First-principles data

Compound & Symmetry & Case & Theory & Remark & Result & measured \\
\hline
magnesium metavanadate & C2/m, No. 12 & As incorporated on the O sublattice (2-fold site), 1 out of 36 & PBEsol & - & total magnetic moment per cell 1 Bohr magnetons; max. atomic spin moment m$_{s}$ 0.257 Bohr magnetons & - \\
Ca$_{2}$NiO$_{4}$ & Fd$\bar{3}$m, No. 227 & - & N12 & - & computed bandgap energy 0.00 eV & - \\
HfZr$_{3}$Ti$_{4}$N$_{4}$ & Pm, No. 6 & neutral N monovacancy (next to 4 Ti and 2 Zr), 24-atom host supercell & r2SCAN & - & density of states N(E) averaged over approximately E$_{F}$ ± 0.4 eV 0.574 states/eV per atom & - \\
strontium pyrotantalate & C2/m, No. 12 & - & HSE06 & - & computed widest band gap in the vicinity of the Fermi level 6.154 eV; computed gap between the highest occupied and lowest unoccupied levels 6.154 eV & Sr2Ta2O7 (Cmcm): band gap = 4.6 eV \\
HfMoO$_{4}$ & I4$_{1}$/amd, No. 141 & (110) face, t$_{film}$ = 7.0 Å & PBEsol & - & electron affinity (EA) 3.19 eV & - \\
IrPTe & Pca21 & - & PBEsol & - & computed minimum direct energy gap 1.316 eV & - \\
Ir$_{2}$Co$_{2}$NiAl$_{5}$ & - & (110)-oriented film, thickness ≈ 8 Å, indexed as {101} in the underlying tetragonal cell, Ag substituted for the outermost Al & PBEsol+SOC & - & density of states N(E) averaged over approximately E$_{F}$ ± 0.2 eV 0.570 states/eV per atom; max. atomic spin moment m$_{s}$ 1.109 Bohr magnetons; largest magnitude of the atomic orbital moment μ$_{L}$ 0.040 Bohr magnetons & - \\
NiAgF$_{2}$ & R$\bar{3}$m, No. 166 & (11$\bar{2}$0) face, t$_{film}$ = 4.4 Å & SevenNet-l3i5 (machine-learned potential) & - & surface energy per unit area 0.71 J/m^2 & - \\
CoPtCu$_{2}$ & P4mm, No. 99 & - & HISS & - & density of states N(E) averaged over approximately E$_{F}$ ± 0.2 eV 0.320 states/eV per atom; spin polarization P close to the Fermi level -33.92 %; max. atomic spin moment m$_{s}$ 2.369 Bohr magnetons & - \\
YCu$_{2}$Zn$_{3}$ & P6/mmm, No. 191 & Ti incorporated on the Y sublattice, 1 out of 6 & vdW-DF2 & - & density of states N(E) averaged over approximately E$_{F}$ ± 0.4 eV 0.475 states/eV per atom & - \\
Sr$_{5}$CaZn$_{6}$ & C2/m, No. 12 & La incorporated on the Sr sublattice (site 3 of 3), 1 out of 15 & SevenNet-0 (machine-learned potential) & - & ΔE$_{sub}$ -0.37 eV & - \\
Ti$_{2}$Te$_{3}$ & C2/m, No. 12 & (100) face, t$_{film}$ = 12.0 Å & HSE06 & - & E$_{vac}$ − E$_{VBM}$ 4.65 eV & - \\
YCuBC & P4/nmm, No. 129 & Mn incorporated on the Cu sublattice, 1 out of 8 & TM & doubtful: it includes the strain energy of another functional's geometry & ΔE$_{sub}$ 0.09 eV & - \\
Ge4S2SeTe & P21/m & - & PBEsol & - & B$_{0}$ 41 GPa & - \\
NbWCo$_{10}$Pt$_{2}$Al$_{2}$ & Imm2, No. 44 & - & optPBE-vdW & - & magnetic moment per atom 0.49 μ_B/atom & - \\
Ni$_{2}$AuIn$_{4}$ & R$\bar{3}$m, No. 166 & (10$\bar{1}$1) face, t$_{film}$ = 10.7 Å & HSE12s & - & computed bandgap energy 0.00 eV & - \\
RbNa$_{2}$Au$_{3}$Bi$_{2}$ & R$\bar{3}$m, No. 166 & Cs incorporated on the Rb sublattice, 1 out of 4 & N12 & - & computed widest band gap in the vicinity of the Fermi level 0.247 eV; computed gap between the highest occupied and lowest unoccupied levels 0.247 eV & - \\
LaCrS$_{3}$ & Pnma, No. 62 & (010) face, t$_{film}$ = 3.8 Å & HSE06 & - & electron affinity (EA) 4.78 eV & - \\
BaAu$_{4}$As$_{2}$ & - & (100)-oriented film, approximately 12 Å thick, indexed in the ordered unit cell, with Cu on the outermost Au sites & BEEF-vdW & - & density of states N(E) averaged over approximately E$_{F}$ ± 0.2 eV 0.378 states/eV per atom & - \\
Hf$_{2}$AlGe$_{4}$ & P$\bar{4}$m2, No. 115 & Zn incorporated on the Al sublattice, 25% Zn-doped & HSE06 & - & density of states N(E) averaged over approximately E$_{F}$ ± 0.4 eV 0.245 states/eV per atom & - \\
Rh$_{3}$Pt & P4/mmm, No. 123 & (110) face, t$_{film}$ = 5.7 Å & r2SCAN & - & surface energy per unit area 2.43 J/m^2 & - \\
Hf2TaNi & P4/mmm & (110) surface, 13.2 Å film & r2SCAN+rVV10 & - & work function 4.28 eV & - \\
Nb2W2S5Se3 & P1 & Sb substituting for Se (site 3 of 3), 1 in 6 & rMS-RPBEl & doubtful: it includes the strain energy of another functional's geometry & ΔE$_{sub}$ 2.00 eV & - \\
Nb4WAl & C2/m & - & HSE12s & - & computed bandgap energy 0.00 eV & - \\
Pb$_{4}$S$_{3}$Se & P2$_{1}$/m, No. 11 & (010) face, t$_{film}$ = 4.2 Å & HSE06 & - & surface energy per unit area 0.16 J/m^2 & - \\
SrHN & I4mm, No. 107 & - & HISS & doubtful & directionally averaged hole effective mass (harmonic mean) 0.878 m0 & - \\
MgPb$_{6}$S$_{7}$ & C2/m, No. 12 & (100) face, t$_{film}$ = 12.9 Å & LDA & doubtful: it includes the strain energy of another functional's geometry & surface energy per unit area 0.36 J/m^2 & - \\
ZnHg3Se4 & Cm & - & r2SCAN & - & average distance d$_{avg}$ from Zn to the 4 nearest atoms 2.499 angstrom; average distance d$_{avg}$ from Hg to the 4 nearest atoms 2.668 angstrom & - \\
InAl4PSb4 & I-4 & - & PET-OMAD-S (machine-learned potential) & - & C$_{44}$ 35.58 GPa; ν$_{VRH}$ 0.285; Vickers hardness (empirical model) 4.067 GPa; polycrystalline P-wave velocity 4.508 km/s; polycrystalline transverse sound velocity 2.473 km/s; θ$_{D}$ from elastic constants 270.5 K & - \\
gadolinium chromate(V) & - & (110)-oriented film, ~10 Å thick, outermost O replaced by Se & PBEsol & - & magnetic moment per atom 1.33 μ_B/atom & - \\
TiPt2 & Immm & (010) surface, 9.4 Å film & r2SCAN & - & density of states N(E) averaged over approximately E$_{F}$ ± 0.2 eV 0.895 states/eV per atom & - \\
CsInVCl6 & P312 & (11-20) surface, 6.5 Å film & LDA & not the ground state & max. atomic spin moment m$_{s}$ 2.918 Bohr magnetons & - \\